Formula, Symmetry, Case, measured, Functional, Remark, Average volume per atom [Å^3/atom]
Ca6Eu, R-3, under biaxial strain of +2.4% in the (0001) plane, -, PET-OMat-S (machine-learned potential), -, 44
CGe2Si, R-3m, at 1.5 gigapascals, -, rev-vdW-DF2, -, 18
Ru2O2BrF3, C2, -, -, rev-vdW-DF2, -, 15
NiAs-type CrTe, -, -, volume 21.31 Å³/atom (diffraction), vdW-DF-cx, -, 23
α-B2O3, P3121, -, volume 9.05 Å³/atom (diffraction), MACE-MPA-0+D3(BJ) (machine-learned potential), -, 9
Al4BN4Sb, R3m, at 1 gigapascals, -, DFT (PBEsol), -, 12
BaBiHgK, F-43m, -, -, r2SCAN meta-GGA, -, 37
C24H22N2O4, P-1, -, "volume 9.49 Å³/atom (293 K, diffraction)", rVV10, doubtful: two programs disagree under rVV10, 9
CaGe2O5, P-1, under biaxial strain of -1.5% in the (001) plane, unstrained CaGe2O5 (P-1): volume 11.35 Å³/atom (diffraction), DFT (PBEsol), -, 11
Cd2Ga3Zn3, R32, under biaxial strain of +3% in the (0001) plane, -, r²SCAN+D3(BJ), -, 17
CuPt, P213, -, -, r²SCAN+rVV10, -, 14
Nb2WCo4Ag, Pmmm, -1.5% uniaxial strain along [100], -, PET-OMat-S (machine-learned potential), -, 14